Simulation summary

crystal	symmetry	system	theory	remark	result	experimental value
In4TeSe2S	Pm	neutral O interstitial, 32-atom cell, from the pure elements	HSE06+D3(BJ)	-	defect formation energy -1.47 eV	-
Ga3P2As	#12	-	HSE06	doubtful: it includes the strain energy of another functional's geometry	energy of formation -0.34 eV per atom	-
MgAuF5	#2	Ag_Mg defect, on 1 of 4 sublattice sites	DD-r²SCANH	-	calculated widest gap near the Fermi level 6.506 eV; calculated gap between filled and empty levels 6.506 eV; net spin moment of the cell 1 μB; largest spin moment on one atom 0.732 μB	-
K2VBr6	#225	-	PET-OMat-S (machine-learned potential)	without LO-TO splitting	top optical phonon 230 cm⁻¹	-
Hf2Zr2S3Se5	P1	neutral S vacancy (site 2 of 3), 48-atom cell	optB88-vdW	doubtful: the moment doesn't fit the electron count, so bands are partly filled on this k-mesh	net spin moment of the cell 1.016 μB; largest spin moment on one atom 0.251 μB	-
Cd2Zn3S5	#8	neutral V_Cd defect (site 1 of 2), supercell of 30 atoms	SOGGA11	doubtful: the moment doesn't fit the electron count, so bands are partly filled on this k-mesh	net spin moment of the cell 0.581 μB; largest spin moment on one atom 0.090 μB	-
CoPtNiAl(11-20) slab	#160	5.4 Å thin film	EAM (force field)	-	surface energy 1.96 J/m²	-
MoAl5	#167	Pt_Mo defect, on 1 of 8 sublattice sites	HSE06	-	substitution energy 0.36 eV	-
Ir3Co(11-20) slab	#166	4.0 Å thin film	r2SCAN	-	calculated band gap 0.00 eV	-
Cr6GaGe	#200	Sn_Ga defect, on 1 of 4 sublattice sites	PET-MAD-S 1.6 (machine-learned potential)	-	substitution energy 1.70 eV	-
CsMnF4	P4/n	Cd substituting for Mn, 1 in 4	LDA	-	net spin moment of the cell 11 μB; largest spin moment on one atom 3.719 μB	-
In5Ga3	#69	-	HISS	doubtful: it includes the strain energy of another functional's geometry	energy of mixing from In and Ga in the I4/mmm structure 37.14 meV/atom	-
CsMg4As3	P4/mmm	S substituting for As (8-fold site), 1 in 12	r2SCAN	doubtful	net spin moment of the cell 0.109 μB; largest spin moment on one atom 0.002 μB	-
VGe2 (vanadium digermanide)	#180	-	r2SCAN	-	density 7.535 g/cm³; mean distance to the nearest neighbour 2.584 Å; lattice constant a 4.777 Å; lattice constant c 6.564 Å; mean distance from Ge to its 10 nearest neighbours 2.689 Å	a = 4.806, c = 6.634 Å (C40 (CrSi2 type), metastable, synthesized at high pressure, X-ray powder diffraction)
Hf2PdSi2(100) slab	#71	7.6 Å thin film	LDA	-	work function 3.99 eV	-
Heusler-type trimanganese silicide	-	Fe_Si defect, on 1 of 8 sublattice sites	rev-vdW-DF2	doubtful: it includes the strain energy of another functional's geometry	substitution energy 2.32 eV	-
Rb2LiAsO4	Cmc21	F substituting for O (site 3 of 3), 1 in 24	optB88-vdW	doubtful	calculated widest gap near the Fermi level 1.948 eV	-
MnCoFe6Pd2Ni2	#6	-	PBEsol+DMFT	-	largest lasting moment of a d shell in the paramagnet 2.280 μB; largest instantaneous moment of a d shell 2.904 μB	-
CsPb2Cl5	Immm	neutral Cs vacancy, 32-atom cell	HSE06	-	calculated widest gap near the Fermi level 4.250 eV; calculated gap between filled and empty levels 0.000 eV	undoped CsPb2Cl5 (tetragonal layered, I4/mcm): optical gap 4.27 eV (optical absorption)
FeIr4Co3	#139	-	r2SCAN	-	density of states within about 0.4 eV of the Fermi level 1.183 states/eV per atom; spin polarisation near the Fermi level -8.46 %; largest spin moment on one atom 3.144 μB	-
ScNi2Ge3	#69	Co_Ni defect (5-fold site), on 1 of 8 sublattice sites	BEEF-vdW	-	density of states within about 0.4 eV of the Fermi level 0.546 states/eV per atom	-
TiSi3O8	#71	-	PBEsol	-	bulk modulus 272 GPa	-
Sr2MgSn(110) slab	#225	17.0 Å thin film	PET-MAD-S 1.6 (machine-learned potential)	-	surface energy 0.52 J/m²	-
CaO3	#41	-	PBEsol+D3(BJ)	doubtful: it includes the strain energy of another functional's geometry	energy of formation -1.60 eV per atom	-
Nb7B6S	#5	mid pair	PBEsol	-	density of states within about 0.4 eV of the Fermi level 0.378 states/eV per atom	-
Cu3In(0001) slab	#194	8.6 Å thin film	HSE06	-	density of states within about 0.2 eV of the Fermi level 0.284 states/eV per atom	-
Y2IrNi	#225	neutral V_Ir defect, 32-atom cell, chemical potentials of the pure elements	r²SCAN+rVV10	-	defect formation energy 1.95 eV	-
MgHg2Te3	#44	-	HSE06	-	volume 34.8 Å³ per atom	-
Ca6Pd5	#12	Cu_Pd defect (site 1 of 3), on 1 of 15 sublattice sites	PBEsol	-	substitution energy 1.27 eV	-
In5N2P3	#8	-	PBEsol	-	energy of formation -0.03 eV per atom	-
Sc6Ir5Pt	Cmmm	(010) surface, 19.9 Å film	HISS	-	density of states within about 0.2 eV of the Fermi level 0.429 states/eV per atom	-
Ti2TaRu6Al3	#164	neutral V_Ti defect, 36-atom cell, chemical potentials of the pure elements	vdW-DF-cx	doubtful: it includes the strain energy of another functional's geometry	defect formation energy 5.23 eV	-